Calculated properties

crystal & space group & system & measured & theory & remark & result \\
\hline
InNaS$_{2}$ & P$\bar{3}$m1 & - & - & LMBJ & - & theoretical minimum direct band gap 3.585 eV \\
Zn$_{4}$Mg$_{2}$Se$_{5}$Te & P3m1 & - & - & DFT-r2SCAN & - & theoretical minimum direct band gap 1.228 eV \\
Ba$_{4}$PI$_{4}$Br & C2/m & under biaxial strain of +0.8% in the (100) plane & - & DFT-HSE06 & - & theoretical minimum direct band gap 2.431 eV \\
As2S3 & Pmn21 & - & As2S3 (phase not stated): smallest direct gap = 2.9 eV (single crystal, optical absorption and reflectivity) & r²SCAN+D3(BJ) & - & theoretical minimum direct band gap 2.459 eV \\
ordered Si$_{0.5}$Ge$_{0.5}$ & Amm2 & strained +4.5% in shear between [100] and [001] & - & DFT-HSE06 & - & theoretical minimum direct band gap 0.947 eV; strain energy per atom 10.17 meV/atom; shearing stress 3.380 GPa \\
Ca2GeI6 & R-3m & on the lattice of Sr2GeI6 & - & DSH & doubtful: the k-mesh, or the interpolation on it, may be too coarse & theoretical minimum direct band gap 4.337 eV \\
monoclinic Cu2GeS3 & Cc & +1.6% uniaxial strain along [001] & unstrained Cu2GeS3 (Cc): band gap = 1.59 eV (exciton photoluminescence) & DFT-r2SCAN & - & theoretical minimum direct band gap 0.397 eV \\
SnCu$_{2}$Te$_{3}$ & Imm2 & under biaxial strain of -1.6% in the (001) plane & - & HSE12s & doubtful & theoretical minimum direct band gap 0.437 eV \\
zincblende MgTe & - & - & band gap = 3.4 eV (zincblende, direct, low temperature) & PBEsol+SOC & - & theoretical minimum direct band gap 2.024 eV \\
Sn$_{2}$HfS$_{3}$Se$_{3}$ & P3m1 & - & - & evGW0@r²SCAN & - & theoretical minimum direct band gap 2.246 eV \\
BaSeWO$_{6}$ & P3 & - & - & MS0 & - & theoretical minimum direct band gap 3.624 eV \\
V$_{2}$Ba$_{2}$O$_{7}$ & C2/m & - & V2Ba2O7 (P-1): band gap = 3.09 eV (powder, UV-visible absorption edge) & PBEsol0 & - & theoretical minimum direct band gap 5.734 eV \\
PbSiO$_{4}$ & I$\bar{4}$ & - & - & DFT-HSE06 & - & theoretical minimum direct band gap 4.077 eV \\
AlB$_{5}$N$_{6}$ & P3m1 & P = 10 GPa & - & DD-RSH-CAM & - & theoretical minimum direct band gap 7.191 eV \\
Zn$_{3}$PbSSe$_{3}$ & Cm & - & - & DFT-HSE06 & - & theoretical minimum direct band gap 2.566 eV \\
Mg4HgO5 & I4/m & - & - & DFT-HSE06 & - & theoretical minimum direct band gap 3.639 eV; polycrystalline shear modulus in the Voigt-Reuss-Hill approximation 84.65 GPa; VRH-averaged elastic modulus E 215.0 GPa; elastic modulus C$_{11}$ 237.3 GPa; elastic modulus C$_{12}$ 94.94 GPa; elastic modulus C$_{13}$ 122.3 GPa \\